[LDA] Al5Ta [Cm]: D(E) averaged from about 0.2 eV below to about 0.2 eV above E_F = 0.376 states/eV per atom
[HSE12] MoPt4 [I4/m]: D(E) averaged from about 0.2 eV below to about 0.2 eV above E_F = 0.572 states/eV per atom
[LDA] Y4C2SSe [P-6m2]: D(E) averaged from about 0.2 eV below to about 0.2 eV above E_F = 0.070 states/eV per atom
[PBEsol] Sn2Zn [Fm-3m] (remark: doubtful: the k-mesh, or the interpolation on it, may be too coarse): D(E) averaged from about 0.2 eV below to about 0.2 eV above E_F = 0.182 states/eV per atom, mean magnitude of the group velocity on the Fermi surface = 6.635 10⁵ m/s
[LDA] Ge2Si2Sn [R3m]: D(E) averaged from about 0.2 eV below to about 0.2 eV above E_F = 0.034 states/eV per atom
[HISS] MoPdTi2 [P4/mmm]: D(E) averaged from about 0.2 eV below to about 0.2 eV above E_F = 0.448 states/eV per atom, mean magnitude of the group velocity on the Fermi surface = 5.079 10⁵ m/s
[WC] AgAuPdY [I-4m2]: D(E) averaged from about 0.2 eV below to about 0.2 eV above E_F = 0.499 states/eV per atom, mean magnitude of the group velocity on the Fermi surface = 4.667 10⁵ m/s
[PBEsol] AlGa3N3Sb [P3m1]: D(E) averaged from about 0.2 eV below to about 0.2 eV above E_F = 0.160 states/eV per atom
[LDA] Hf2MoNi [P4/mmm]: D(E) averaged from about 0.2 eV below to about 0.2 eV above E_F = 0.828 states/eV per atom, mean magnitude of the group velocity on the Fermi surface = 3.563 10⁵ m/s
[optB86b-vdW] AgHf [P21/m], constrained to the HfPd lattice: D(E) averaged from about 0.2 eV below to about 0.2 eV above E_F = 0.987 states/eV per atom, mean magnitude of the group velocity on the Fermi surface = 2.664 10⁵ m/s
[PBEsol+SOC] AlMg3 [Fm-3m]: D(E) averaged from about 0.2 eV below to about 0.2 eV above E_F = 0.391 states/eV per atom
[LDA] Al3Cu [P21/m], constrained to the AgAl3 lattice: D(E) averaged from about 0.2 eV below to about 0.2 eV above E_F = 0.352 states/eV per atom
[optB88-vdW] chromium monoboride [Pnma]: D(E) averaged from about 0.2 eV below to about 0.2 eV above E_F = 0.843 states/eV per atom
[PBEsol] MgCd4O5 [I4/m]: D(E) averaged from about 0.2 eV below to about 0.2 eV above E_F = 0.128 states/eV per atom, Voigt–Reuss–Hill shear modulus = 55.16 GPa, Hill Young's modulus E_H = 146.9 GPa, c11 = 213.1 GPa, c12 = 110.5 GPa, c13 = 111.0 GPa
[PBEsol] InMn2P2 [Cmmm], constrained to the Mn2InB2 lattice: D(E) averaged from about 0.2 eV below to about 0.2 eV above E_F = 0.530 states/eV per atom
[r2SCAN] Al2NbTa [Cmmm]: D(E) averaged from about 0.2 eV below to about 0.2 eV above E_F = 0.437 states/eV per atom
[r2SCAN] ScV2Al4 [I4/mmm]: D(E) averaged from about 0.2 eV below to about 0.2 eV above E_F = 0.465 states/eV per atom
[HSE06] GeTi7 [Pm-3], constrained to the V7Ge lattice: D(E) averaged from about 0.2 eV below to about 0.2 eV above E_F = 0.928 states/eV per atom
[PBEsol] FeIr2Rh [I-4m2], 2 GPa: D(E) averaged from about 0.2 eV below to about 0.2 eV above E_F = 1.073 states/eV per atom, mean magnitude of the group velocity on the Fermi surface = 3.631 10⁵ m/s, spin polarization ratio near the Fermi energy = 2.79 %, largest on-site spin moment = 2.469 μB
[PBEsol] CHf2N3V2 [P4/mmm]: D(E) averaged from about 0.2 eV below to about 0.2 eV above E_F = 0.636 states/eV per atom, spin polarization ratio near the Fermi energy = 25.18 %, Voigt–Reuss–Hill shear modulus = 180.5 GPa, Hill Young's modulus E_H = 444.3 GPa, c11 = 634.7 GPa, c12 = 134.5 GPa
[r2SCAN] NiPd4 [Immm], constrained to the Rh4Ni lattice: D(E) averaged from about 0.2 eV below to about 0.2 eV above E_F = 1.066 states/eV per atom, spin polarization ratio near the Fermi energy = -66.21 %, largest on-site spin moment = 1.083 μB
[r2SCAN+D3(BJ)] black P [Cmce], +3% shear strain between [100] and [001]: D(E) averaged from about 0.2 eV below to about 0.2 eV above E_F = 0.016 states/eV per atom, E_strained − E_unstrained = 3.541 meV/atom, shearing stress = 1.945 GPa
[HSE06] AgAuSn4 [P4/mmm]: D(E) averaged from about 0.2 eV below to about 0.2 eV above E_F = 0.420 states/eV per atom
[LDA] Heusler Co2FeSi, [001] axis strained uniaxially by -2.4%: D(E) averaged from about 0.2 eV below to about 0.2 eV above E_F = 1.365 states/eV per atom, mean magnitude of the group velocity on the Fermi surface = 1.969 10⁵ m/s, spin polarization ratio near the Fermi energy = -68.22 %, largest on-site spin moment = 2.456 μB, E_strained − E_unstrained = 0.692 meV/atom, uniaxial normal stress (compression negative) = -1.681 GPa [measured: unstrained Co2FeSi (L2_1 full Heusler, Fm-3m): ordered moment 2.6 μB (for Fe, 300 K, XMCD at L2)]